PBEsol+DMFT gives Ti2FeIr2PtAl2 (P-4m2) a largest lasting moment of a d shell in the paramagnet of 0.590 μB, a largest instantaneous moment of a d shell of 1.736 μB and a mass enhancement of the quasiparticles of 1.503.

DFT-PBEsol predicts that Zr2TaNbGe2 (P-4m2) has a volume of 18.2 Å³ per atom.

hybrid DFT (HSE06) predicts that the Ag-In-Sn compound AgIn2Sn (P4mm, No. 99) has a lowest optical phonon at the zone centre (negative if imaginary) of 18.82 cm⁻¹.

DFT-PBEsol gives Zn2Hg4Se3S3 (P1) (on the lattice of Cd2Hg4Se3S3) (remark: without LO-TO splitting) a highest zone-center phonon frequency of 259 cm⁻¹.

DFT (r2SCAN) gives the Au-Cu compound Au4Cu (I4/mmm, No. 139) (remark: without LO-TO splitting) a highest zone-center phonon frequency of 191 cm⁻¹.

r2SCAN+D3(BJ) predicts that Au3 Ga3 S3 Se1 Te2 (P31m, No. 157) has a calculated band gap of 0.00 eV.

r2SCAN-L gives Ir2ZnGe (P4/mmm) (remark: doubtful) a mean Fermi velocity of 3.420 10⁵ m/s.

DFT-PBEsol gives the Pb-Sn compound PbSn (Pmna, No. 53) a volume of 38.0 Å³ per atom.

DFT-PBEsol gives ordered Ta0.75Nb0.25N (P-6m2, No. 187) (remark: without LO-TO splitting) a highest zone-center phonon frequency of 625 cm⁻¹.

revTPSS predicts that the Ca-Y-Pt-Au compound Ca2Y4Pt5Au (I4/mmm, No. 139) (remark: doubtful: it includes the strain energy of another functional's geometry) has an energy of mixing from CaY2Au3 and CaY2Pt3 in the P4/mmm structure of 9.468 meV/atom.

r2SCAN+rVV10 predicts that Cl1 Li1 O2 (Cmcm, No. 63) (under an applied pressure of 2 GPa) has a volume of 12.5 Å³ per atom. Measurements on Cl1 Li1 O2 (P42/ncm) at ambient pressure find a volume of 14.35 Å³/atom (293 K, diffraction).

HSE12s gives the Ca-Zn-Bi compound CaZn2Bi2 (C2/m, No. 12) a density of states within about 0.4 eV of the Fermi level of 0.044 states/eV per atom.

PET-OMat-S (machine-learned potential) predicts that Ti6Mn3TlCd2 (Cmmm) has a formation energy of -0.17 eV per atom.

hybrid DFT (HSE06) predicts that CsCl-type BaTe (under an applied pressure of 1.5 GPa) has a calculated smallest direct gap of 1.689 eV.

DFT-PBEsol gives Y6Al2C (yttrium aluminum carbide) (Fm-3m, No. 225) a longitudinal speed of sound in a polycrystal of 5.225 km/s, a transverse speed of sound in a polycrystal of 3.171 km/s and an elastic Debye temperature of 359.2 K.

optB88-vdW predicts that Mo1 S3 Se1 Ti1 (P3m1, No. 156) has a density of states within about 0.2 eV of the Fermi level of 0.409 states/eV per atom.

MACE-MPA-0 (machine-learned potential) gives hexagonal Na3P (P63/mmc) a formation energy of -0.35 eV per atom. Experiment gives Na3P (P63/mmc) a formation enthalpy of -32 kcal/mol (Na3As type).

DFT (r2SCAN) gives YVO4 (I41/amd) (+1% uniaxial strain along [001]) an energy relative to the unstrained cell of 1.022 meV/atom and a uniaxial stress, positive in tension of 2.567 GPa.

hybrid DFT (HSE06) gives Al5P2AsN2 (I-4m2) (at 3 GPa) a volume of 15.6 Å³ per atom.

HSE06+D3(BJ) gives ZrSSe (P63mc) (remark: without LO-TO splitting) a highest zone-center phonon frequency of 345 cm⁻¹.

SevenNet-0+D3(BJ) (machine-learned potential) predicts that LiNa2BiCl6 (lithium sodium bismuth chloride) (R3, No. 146) has a shear modulus (Hill average) of 7.82 GPa, a Young's modulus (Hill average) of 21.26 GPa, an elastic constant C11 of 38.57 GPa, an elastic constant C12 of 21.57 GPa, an elastic constant C13 of 20.51 GPa and an elastic constant C33 of 28.48 GPa.

DFT-PBEsol predicts that BaCuGe (barium copper germanide) (P63/mmc, No. 194) has a formation energy of -0.37 eV per atom.

rVV10 gives C1 Cr2 P2 (R-3m, No. 166) a formation energy of -0.03 eV per atom.

MACE-MPA-0 (machine-learned potential) gives Ca1 Cu1 Ge1 H1 (P4/nmm, No. 129) a lowest optical phonon at the zone centre (negative if imaginary) of 30.40 cm⁻¹.

HISS predicts that HfIn2Ga (I-4m2) has a density of states within about 0.2 eV of the Fermi level of 0.249 states/eV per atom, a mean Fermi velocity of 9.090 10⁵ m/s, a shear modulus (Hill average) of 54.48 GPa, a Young's modulus (Hill average) of 137.4 GPa, an elastic constant C11 of 149.9 GPa and an elastic constant C12 of 95.30 GPa.

hybrid DFT (HSE06) gives CsAgSnCl6 (cesium silver tin chloride) (P312, No. 149) a lattice constant a of 6.943 Å, a lattice constant c of 7.623 Å, a density of 2.986 g/cm³ and a mean distance to the nearest neighbour of 2.607 Å.

DFT (LDA) gives YTeBr (Pmmn) (+2% biaxial strain in the (001) plane) a lowest optical phonon at the zone centre (negative if imaginary) of 44.81 cm⁻¹.

SevenNet-l3i5 (machine-learned potential) gives C1 N2 Nb1 Ta2 (Ama2, No. 40) (remark: without LO-TO splitting) a highest zone-center phonon frequency of 718 cm⁻¹.

hybrid DFT (HSE06) gives GdOs2Si2 (gadolinium osmium silicide) (I4/mmm, No. 139) a net magnetic moment of 0.00 μB per atom.

hybrid DFT (HSE06) predicts that ordered Hf0.5Zr0.5Mo2 (F-43m, No. 216) (at the lattice parameters of HfZrCo4) (remark: without LO-TO splitting) has a highest zone-center phonon frequency of 556 cm⁻¹.

DFT-PBEsol gives face-centered cubic Zn (remark: doubtful) a mean Fermi velocity of 13.90 10⁵ m/s and an energy relative to the hcp structure of 36.93 meV/atom.

DFT-PBEsol gives ordered Cd0.8Zn0.2S (R3m, No. 160) a mean electron effective mass of 0.12 electron masses.